First-principles data

CsTaF6 [Ia-3] by r2SCAN => electronic permittivity 2.00, lowest optical vibration at Γ -25 cm⁻¹, highest vibration at Γ, with the longitudinal shift 688 cm⁻¹
metaboric acid [Cmc2_1] by HSE06 => calculated least direct gap 8.60 eV
Pb4AsSe3 [R-3m] by r2SCAN => magnetic moment 0.00 μB per atom
rubidium calcium chloride [R-3c] by at 0 K, the Pockels tensor => largest clamped Pockels coefficient r 0.00 pm/V, largest clamped n³r over the permittivity along the field 0.00 pm/V, clamped n³r in the best direction 0.0 pm/V
PdPtGe2Se2 [P2_1] by r2SCAN+rVV10 => formation energy -0.51 eV per atom
PbBiInS3 [P3m1] by r2SCAN+rVV10 => density 6.70 g/cm³, energy above competing phases 133 meV/atom, cohesive energy 3.41 eV/atom
CdBr2F8 [P4/mcc] by HSE06 => calculated band gap 4.07 eV
Cd2Ta2O6Se [Fd-3m] by HSE06 => calculated least direct gap 5.00 eV, calculated band gap with spin-orbit coupling 4.66 eV
Li2PtSn [F-43m] by r2SCAN => magnetic moment 0.00 μB per atom
ScMgCu4 [F-43m], pair: Mg Sc by PET-MAD, in a cluster expansion on structures that the potential relaxed and DFT didn't => disordering temperature by a learned potential's cluster expansion 1847 K, temperature of full disorder by a learned potential's cluster expansion 2029 K, share of antisites at 1000 K by a learned potential's cluster expansion 1.2 %, ordering energy by a learned potential's cluster expansion 32 meV per atom
KPdPb [P2_1/m] by r2SCAN => magnetic moment 0.00 μB per atom
MgAl2Si2 [P-3m1] by r2SCAN => phonon-limited resistivity at 300 K 71.0 μΩ cm
Na2AuPb [F-43m] by PBEsol => logarithmic mean energy of the phonons that couple 6.0 meV, London penetration depth without defects 49 nm, coherence length without defects 2202 nm, product of λ and the phonons' mean square energy 30 meV²
K3AgCl4 [R3m] by r2SCAN with spin-orbit coupling => band gap with spin-orbit coupling in r2SCAN 3.19 eV
tantalum carbide [P6_3/mmc] by r2SCAN => volume 11.1 Å³ per atom; vs experiment: TaC (Fm-3m): volume = 11.04 Å³/atom (diffraction)
NaBi3O4I2 [Amm2] by r2SCAN => magnetic moment 0.00 μB per atom